Simulation summary

When Cu2ZnGeTe4 in I-4 (+0.8% biaxial strain in the (001) plane) is calculated with MACE-MPA-0 (machine-learned potential), the volume per atom is 28.5 Å³/atom.

Measurements on Li2Ga (Cmcm) find a volume of 15.83 Å³/atom (diffraction). We ran PET-MAD-S 1.6 (machine-learned potential) on Li2Ga in No. 194 and found that its volume per atom is 15.8 Å³/atom.

Measurements on ZrRu (Pm-3m) find a volume of 17.16 Å³/atom (diffraction). We ran CHGNet 0.3.0 (machine-learned potential) on CsCl-type ZrRu and found that its volume per atom is 17.6 Å³/atom.

As measured, unstrained CoFe (Pm-3m) has a volume of 11.66 Å³/atom (diffraction). We ran CHGNet 0.3.0 (machine-learned potential) on B2 CoFe in Pm-3m (-1% uniaxial strain along [110]) and found that its volume per atom is 11.4 Å³/atom.

When Au3Ag3Sn2 in No. 25 is calculated with PET-MAD-S 1.6 (machine-learned potential), the volume per atom is 19.6 Å³/atom.

Experimentally, Cu (Fm-3m) has a volume of 11.81 Å³/atom (diffraction). We ran SevenNet-l3i5 (machine-learned potential) on copper (Cu) and found that its volume per atom is 11.8 Å³/atom.

We ran MACE-MPA-0 (machine-learned potential) on YAu2Si2 in No. 139 and found that its volume per atom is 18.8 Å³/atom.

When In3PSb2 in No. 65 is calculated with MACE-MPA-0 (machine-learned potential) (remark: doubtful: the cell's symmetry or starting geometry may have kept it from a lower structure), the volume per atom is 26.3 Å³/atom.

We ran LDA on LiYNCl in No. 160 and found that its volume per atom is 15.4 Å³/atom.

We ran GGA-PBEsol on Ga2Al2N3As in Pm (+2% uniaxial strain along [100]) and found that its volume per atom is 13.5 Å³/atom.

When K3As (P63/mmc) is measured, the volume is 36.99 Å³/atom (diffraction). We ran LDA on potassium arsenide (K3As) in No. 194 and found that its volume per atom is 34.1 Å³/atom.

When RuNi3Si8 in No. 65 (under biaxial strain of +0.5% in the (001) plane) is calculated with MACE-MPA-0 (machine-learned potential), the volume per atom is 13.9 Å³/atom.

We ran MACE-MPA-0 (machine-learned potential) on KLaHf2O6 in No. 121 and found that its volume per atom is 13.8 Å³/atom.

We ran PW91 on AgScP2O7 in No. 119 (at p = 2.5 GPa) and found that its volume per atom is 10.8 Å³/atom.

When In2Ga6Te3Se5 in No. 156 (at p = 1 GPa) is calculated with SevenNet-l3i5+D3(BJ) (machine-learned potential), the volume per atom is 27.2 Å³/atom.

We ran MACE-MPA-0+D3(BJ) (machine-learned potential) on Sr2HfZrO6 in No. 225 and found that its volume per atom is 14.3 Å³/atom.

When AlInGa6As8 in No. 121 (under uniaxial strain of +0.5% in the [100] direction) is calculated with PET-OMat-S (machine-learned potential), the volume per atom is 24.5 Å³/atom.

When Ba2SnPbO6 in No. 123 is calculated with MACE-MPA-0 (machine-learned potential), the volume per atom is 15.6 Å³/atom.

When TiTaRuCo5 in No. 25 is calculated with GGA-PBEsol, the volume per atom is 11.7 Å³/atom.

As measured, LaAs (Fm-3m) has a volume of 28.72 Å³/atom (diffraction). When LaAs in F-43m is calculated with PBE+D3, the volume per atom is 39.1 Å³/atom.

When Co3NiGe4 in No. 146 (under biaxial strain of -0.8% in the (0001) plane) is calculated with LDA, the volume per atom is 11.6 Å³/atom.

When Cu4CoNiSn2 in No. 38 (under uniaxial strain of +1.2% in the [001] direction) is calculated with GGA-PBE, the volume per atom is 13.9 Å³/atom.

We ran r²SCAN on Mo2CrN3 in No. 36 and found that its volume per atom is 9.4 Å³/atom.

We ran PBE+D3(BJ) on W3MoS8 in No. 187 (under uniaxial strain of -0.5% in the [1-100] direction) and found that its volume per atom is 17.3 Å³/atom.

In the lab, Se (P21/c) shows a volume of 28.47 Å³/atom (173 K, diffraction). When selenium (Se) in No. 221 is calculated with PBE+SOC, the volume per atom is 23.8 Å³/atom.

When ZrTiGe2 in Pmmn is calculated with RPBE, the volume per atom is 18.4 Å³/atom.

We ran MACE-MPA-0 (machine-learned potential) on PbSiGe2 in No. 156 and found that its volume per atom is 26.6 Å³/atom.

Experimentally, TiO2 (P42/mnm) at ambient pressure has a volume of 10.39 Å³/atom (diffraction). When titanium dioxide (TiO2) in No. 152 (at p = 5 GPa) is calculated with PET-OMat-S (machine-learned potential), the volume per atom is 14.3 Å³/atom.

When In6As3SbP2 in No. 157 is calculated with PET-OMAD-S+D3(BJ) (machine-learned potential), the volume per atom is 27.3 Å³/atom.

As measured, LaAuSb2 (P4/nmm) has a volume of 25.66 Å³/atom (diffraction). When LaAuSb2 in No. 129 is calculated with LDA, the volume per atom is 24.8 Å³/atom.

When Si2GeSn in P3m1 (-1.5% uniaxial strain along [1-100]) is calculated with PET-OMAD-S (machine-learned potential), the volume per atom is 23.7 Å³/atom.

When B20 PtAl in P213 (at 2 GPa) is calculated with MEAM (force field), the volume per atom is 14.4 Å³/atom.